Calculated properties

At the r2SCAN with independent particles and r2SCAN's gap level, T′-phase Nd2CuO4 (geometry: r2SCAN) (remark: at long wavelengths) shows a refractive index of 2.70 and a birefringence of 0.847. According to DFT-PBEsol, Ca4PrO(BO3)3 (Cm) (remark: of the electrons alone, at long wavelengths) has a refractive index of 1.81 and a birefringence of 0.0384. According to DFT-r2SCAN, fluorite-type PbF2 (geometry optimized at the r²SCAN-D4 level) (remark: of the electrons alone, at long wavelengths) has a refractive index of 1.78 and a birefringence of 0.000. When it is measured, the refractive index is 1.755 (fluorite, single crystal, at 700 nm). At the DFT-r2SCAN level, Sr2AlNbO6 (Fm-3m) (on the r2SCAN+D4 structure) (remark: of the electrons alone, at long wavelengths) shows a refractive index of 2.06 and a birefringence of 0.000. According to DFT-HSE06, scheelite-type EuWO4 (geometry: r2SCAN) (remark: on the structure from r²SCAN, of the electrons alone, at long wavelengths) has a refractive index of 2.05 and a birefringence of 0.0396. According to revPBE+D3, rock-salt SrO (Fm-3m) (remark: of the electrons alone, at long wavelengths) has a refractive index of 1.94 and a birefringence of 0.000. As measured, it has a refractive index of 1.87 (average index). At the RPBE level, cubic NaClO3 (remark: of the electrons alone, at long wavelengths) shows a refractive index of 1.48 and a birefringence of 0.000. When NaClO3 (P213) is measured, the refractive index is 1.515 (powder, at 589 nm, grain immersion in white light). According to revPBE, BaSm2ZnO5 (Pnma) (remark: of the electrons alone, at long wavelengths) has a refractive index of 2.15 and a birefringence of 0.0335. According to RPBE, GdAlO3 perovskite (Pnma) (remark: of the electrons alone, at long wavelengths) has a refractive index of 2.12 and a birefringence of 0.0321. At the DFT (LDA) level, Bi2ZnB2O7 (Pba2) (remark: of the electrons alone, at long wavelengths) shows a refractive index of 2.17 and a birefringence of 0.0672. According to r2SCAN+U with independent particles and HSE06's gap, spinel MnFe2O4 (Fd-3m) (lattice parameters and atomic positions from r2SCAN+U) (remark: at long wavelengths) has a refractive index of 2.31 and a birefringence of 0.000. Experimentally, it has a refractive index of 2.3 (jacobsite, at 589 nm). According to r2SCANh, La2MgTiO6 (P21/c) (remark: of the electrons alone, at long wavelengths) has a refractive index of 2.13 and a birefringence of 0.0315. According to r2SCAN+D3, cubic BaSnO3 (remark: of the electrons alone, at long wavelengths) has a refractive index of 2.08 and a birefringence of 0.000. When it is measured, the refractive index is 2.2 (cubic perovskite, single crystal, at 400 nm). According to RPBE, perovskite RbMnF3 (Pm-3m) (remark: of the electrons alone, at long wavelengths) has a refractive index of 1.58 and a birefringence of 0.000. In experiments on RbMnF3 (Pm-3m), the refractive index is 1.483 (powder, at 589 nm, grain immersion). At the revPBE+D3 level, BaMgF4 (Cmc21) (remark: of the electrons alone, at long wavelengths) shows a refractive index of 1.50 and a birefringence of 0.0346. As measured, it has a refractive index of 1.4678 (single crystal, at 532 nm, middle principal value, 298 K). At the DFT-r2SCAN level, Ba3MgSb2O9 (P63/mmc) (on the r2SCAN+rVV10 structure) (remark: of the electrons alone, at long wavelengths) shows a refractive index of 1.92 and a birefringence of 0.0279. According to revPBE, monoclinic LaPO4 (remark: of the electrons alone, at long wavelengths) has a refractive index of 1.87 and a birefringence of 0.0796. In experiments on it, the refractive index is 1.785 (monazite, at 589 nm, least principal value). At the revPBE level, cubic diamond (C) (remark: of the electrons alone, at long wavelengths) shows a refractive index of 2.43 and a birefringence of 0.000. Experiment gives it a refractive index of 2.417 (diamond, average index). Experiment gives C (graphite, P63/mmc) a size of the birefringence of 0.5 (single crystal). At the r2SCANh level, wurtzite BeO (P63mc) (remark: of the electrons alone, at long wavelengths) shows a refractive index of 1.70 and a birefringence of 0.0158. When it is measured, the refractive index is 1.719 (bromellite (wurtzite type), at 589 nm) and the size of the birefringence is 0.015 (bromellite, at 589 nm). At the RPBE level, orthorhombic GeS (Pnma) (remark: it relaxed far from the starting structure; of the electrons alone, at long wavelengths) shows a refractive index of 2.24 and a birefringence of 0.868. In experiments on it, the refractive index is 3.267 (at 589 nm). At the revPBE+D3 level, zinc blende CuCl (remark: of the electrons alone, at long wavelengths) shows a refractive index of 2.24 and a birefringence of 0.000. In experiments on it, the refractive index is 1.97 (typical value). According to BLYP, AlN (remark: of the electrons alone, at long wavelengths) has a refractive index of 2.09 and a birefringence of 0.0448. As measured, it has a refractive index of 2.15 (at 413.3 nm). According to HSE06+D3, BaCuB2O5 (C2) (remark: of the electrons alone, at long wavelengths) has a refractive index of 1.72 and a birefringence of 0.178. At the B3LYP level, YAG (Y3Al5O12) (Ia-3d) (remark: of the electrons alone, at long wavelengths) shows a refractive index of 1.81 and a birefringence of 0.000. Experiment gives it a refractive index of 1.81 (garnet, at 1064 nm).